DFT results

PBEsol gives a two-dimensional crystal of zirconium triselenide (ZrSe<sub>3</sub>) an IP of 5.28 eV. HSE06@PBE predicts that a sheet of In2Te5 (Cmc21) (2 layers) has an IP of 5.27 eV. PW91 gives the (010) surface of HfZrO4 (P21/m) (7.1 Å film) an IP of 5.86 eV. HSE06@PBE gives a (001) thin film of silica (SiO<sub>2</sub>) (approximately 9 Å thick, with Se on the outermost O sites) an IP of 7.21 eV. LDA predicts that a sheet of BiSb3Te4Se2 (remark: doubtful) has an IP of 5.38 eV. Measurements on CdTe (phase not stated) find an ionisation energy of 5.78 eV (photothreshold). PBEsol predicts that the hexagonal cadmium telluride (10-10) surface (#186) (slab thickness = 3.9 Å) has an IP of 5.30 eV. LDA gives the (100) surface of thorium oxyselenide (ThOSe) (#129) (slab thickness = 10.0 Å) an IP of 4.57 eV. Measurements on the (001) surface of TiO2 (P42/mnm) find an ionisation energy of 7.36 eV (single crystal, (001) face, photoelectron spectroscopy). PBE gives the rutile titanium dioxide (001) surface (#136) (slab thickness = 7.3 Å) an IP of 5.60 eV. HSE06@PBE gives the (100) surface of GaAl2N3 (Cmc21) (14.1 Å film) an IP of 6.79 eV. RPBE predicts that the rutile germanium dioxide (100) surface (slab thickness = 6.6 Å) has an IP of 8.33 eV. PBEsol+D3(BJ) gives the (11-20) surface of magnesium silicon arsenide (MgSiAs<sub>2</sub>) (#156) (slab thickness = 8.0 Å) an IP of 4.92 eV. HSEsol gives the A-type yttrium oxide (0001) surface (slab thickness = 5.8 Å) an IP of 7.47 eV. PBEsol predicts that a two-dimensional crystal of MnGeCl<sub>6</sub> (#146) (1-layer slab) has an IP of 6.19 eV. vdW-DF gives the (110) surface of AlScGaN3 (I4mm) (8.6 Å film) an IP of 4.11 eV. BLYP predicts that a two-dimensional crystal of WMoTe<sub>4</sub> (#8) (2L) (remark: doubtful) has an IP of 4.44 eV. HSE06@PBE predicts that a two-dimensional crystal of InGaSSe (#160) (2L) (remark: doubtful: the k-points may have missed a band edge, or a crossing of bands) has an IP of 6.31 eV.